{"formula": "Rb3KZn2Sn2", "sg": "Pm", "xc": "DFT (r2SCAN)", "electron effective mass [m0]": 0.93}
{"formula": "dicobalt diphosphate(010) surface", "sg": "No. 14", "case": "9.7 Å film", "xc": "DFT (r2SCAN)", "remark": "not the ground state", "net magnetization [μB per atom]": 0.5}
{"formula": "MoRu₃Al₂", "sg": "No. 65", "xc": "MACE-MPA-0 (machine-learned potential)", "bulk elastic modulus [GPa]": 258}
{"formula": "CuCo₂As₂O₈(001) surface", "sg": "No. 2", "case": "12.4 Å film", "xc": "DFT-PBEsol", "largest local magnetic moment (spin contribution) [Bohr magnetons]": 2.578}
{"formula": "Sr₂Ag(001) surface", "sg": "No. 62", "case": "11.1 Å film", "xc": "vdW-DF3-opt1", "electron work function [eV]": 2.7}
{"formula": "BaSrCa₂Sb₂O(100) surface", "sg": "No. 107", "case": "4.8 Å film", "xc": "DFT (r2SCAN)", "surface energy per unit area [J/m²]": 0.7}
{"formula": "CrCu8", "sg": "I4/mmm", "xc": "r²SCAN+rVV10", "net magnetization [μB per atom]": 0.5}
{"formula": "Ca₂NbPt₃Ge₄", "sg": "No. 115", "case": "neutral antisite Pt on the Ge sublattice (site 2 of 3), 30-atom cell, from the pure elements", "xc": "DFT (r2SCAN)", "defect formation enthalpy ΔHf [eV]": 0.5}
{"formula": "PdCu₆Zn", "sg": "No. 187", "case": "substitutional Mn on the Pd site, 1 in 6", "xc": "DFT-PBEsol", "substitution energy [eV]": 0.8}
{"formula": "ThZrTiO₆", "sg": "No. 8", "xc": "hybrid DFT (HSE06)", "E_f [eV per atom]": -3.6}
{"formula": "wurtzite-derived magnesium germanium nitride", "case": "substitutional Ir on the Ge site, 1 in 8", "xc": "PBEsol+SOC", "total spin magnetic moment of the cell [Bohr magnetons]": 0.990, "largest local magnetic moment (spin contribution) [Bohr magnetons]": 0.418, "magnitude of the largest atomic orbital magnetic moment [Bohr magnetons]": 0.187}
{"formula": "wolframite-type InVO4", "sg": "P2/c", "case": "Ta substituting for V, 1 in 4", "xc": "hybrid DFT (HSE06)", "calculated largest energy gap near the Fermi level [eV]": 3.492, "calculated E_LUMO − E_HOMO [eV]": 3.492}
{"formula": "TiNb₂Ru₃(10-10) surface", "sg": "No. 164", "case": "11.4 Å film", "xc": "DFT (r2SCAN)", "electron work function [eV]": 3.9}
{"formula": "UCoAl(10-10) surface", "sg": "No. 189", "case": "22.3 Å film", "xc": "DFT-PBEsol", "⟨dNN⟩ [Å]": 2.543, "slab thickness between the outermost nuclei [Å]": 21.05, "minimum interatomic distance [Å]": 2.405}
{"formula": "CsTiTe₂", "sg": "No. 15", "xc": "SCAN+rVV10", "net magnetization [μB per atom]": 0.2}
{"formula": "CaRuIrSi₂(100) surface", "sg": "No. 119", "case": "6.2 Å film", "xc": "hybrid DFT (HSE06)", "remark": "doubtful: it includes the strain energy of another functional's geometry", "surface energy per unit area [J/m²]": 2.1}
{"formula": "CsHg2GaSe4", "sg": "I222", "xc": "MS0", "remark": "doubtful: it includes the strain energy of another functional's geometry", "E_f [eV per atom]": -0.7}
{"formula": "PdSnSe₄", "sg": "No. 12", "xc": "HISS", "electron effective mass [m0]": 0.43}
{"formula": "Au₇AgGa₂Sb₂", "sg": "No. 139", "case": "neutral C interstitial, 24-atom cell, from the pure elements", "xc": "TM", "remark": "doubtful: it includes the strain energy of another functional's geometry", "defect formation enthalpy ΔHf [eV]": 2.8}
{"formula": "Al7P3As4", "sg": "Cm", "case": "Sb substituting for P (site 3 of 3), 16.7% Sb", "xc": "DD-r²SCANH", "calculated largest energy gap near the Fermi level [eV]": 2.129, "calculated E_LUMO − E_HOMO [eV]": 2.129}
{"formula": "Cd₃SbBr₃", "sg": "No. 221", "xc": "SevenNet-0 (machine-learned potential)", "V/N [Å^3/atom]": 30}
{"formula": "Sc₃Hf₂ZrIr₆", "sg": "No. 65", "xc": "hybrid DFT (HSE06)", "V/N [Å^3/atom]": 17}
{"formula": "Sc₄Rh₅In", "sg": "No. 123", "case": "neutral antisite Sc on the Rh sublattice (next to 8 Sc), 40-atom cell, from the pure elements", "xc": "DFT (r2SCAN)", "defect formation enthalpy ΔHf [eV]": 3.1}
{"formula": "BaAg₂In₂", "sg": "No. 67", "xc": "r²SCAN+SOC", "average DOS within approximately ±0.4 eV of the Fermi level [states/eV per atom]": 0.576}
{"formula": "BaIrO5", "sg": "P-1", "case": "(010) surface, 11.6 Å film", "xc": "HSE12s", "ionization energy [eV]": 5.9}
{"formula": "Ti₂Cu₃", "sg": "No. 139", "xc": "DFT-PBEsol", "V/N [Å^3/atom]": 13, "lab value": "volume 13.77 Å³/atom (diffraction)"}
{"formula": "Ga₂AsSb", "sg": "No. 8", "case": "substitutional Pb on the Ga site (site 4 of 8), 1 in 24", "xc": "DFT (r2SCAN)", "lattice parameter a [Å]": 7.291, "cell parameter along the b axis [Å]": 4.209, "c lattice constant [Å]": 27.50, "average bond length at the dopant site (4 nearest neighbors) [Å]": 2.814, "ΔV_atom/V_atom [%]": 1.803}
{"formula": "WMo", "sg": "P4/nmm", "case": "(100) surface, 11.1 Å film", "xc": "DFT (r2SCAN)", "remark": "doubtful", "average DOS within approximately ±0.2 eV of the Fermi level [states/eV per atom]": 0.694}
{"formula": "Ca₅Zn₃", "sg": "No. 69", "case": "substitutional Mg on the Zn site (site 2 of 3), 1 in 12", "xc": "hybrid DFT (HSE06)", "substitution energy [eV]": 0.6}
{"formula": "SrZn₂Sn₂(100) surface", "sg": "No. 11", "case": "14.0 Å film", "xc": "HSEsol", "remark": "doubtful", "average DOS within approximately ±0.2 eV of the Fermi level [states/eV per atom]": 0.216}
{"formula": "Hf₂TaRu(110) surface", "sg": "No. 123", "case": "4.5 Å film", "xc": "DFT-PBEsol", "average DOS within approximately ±0.2 eV of the Fermi level [states/eV per atom]": 0.989}
{"formula": "TaNiCu", "sg": "No. 187", "xc": "EAM (force field)", "minimum optical phonon frequency ω_min at the Γ point (imaginary modes negative) [cm^-1]": 10.26}